Computed values

Calculations on LiAlGe5 in C2 with HSE06 yield a theoretical minimum direct energy gap of 1.35 eV.

Calculations on fluorite cerium(IV) oxide in No. 225 (no spin) with HSE06+D3 yield a theoretical minimum direct energy gap of 3.87 eV and a density of 7.44 g/cc. Experimentally, CeO2 (Fm-3m) has a density of 7.3 g/cm³ (approximate). Experimentally, CeO2 (cubic fluorite, Fm-3m) has a smallest direct gap of 3.27 eV (powder, UV-vis absorption).

With r²SCAN+U, we obtain for Co3O4 in Fd-3m a theoretical minimum direct energy gap of 2.47 eV.

Calculations on RbAl$_3$SiSb$_2$ in No. 40 with HSE06 yield a theoretical minimum direct energy gap of 0.56 eV, a theoretical electronic band gap E$_g$ with SOC included of 0.26 eV, a density of 3.52 g/cc and a decomposition energy (negative if stable) of 74 meV/atom.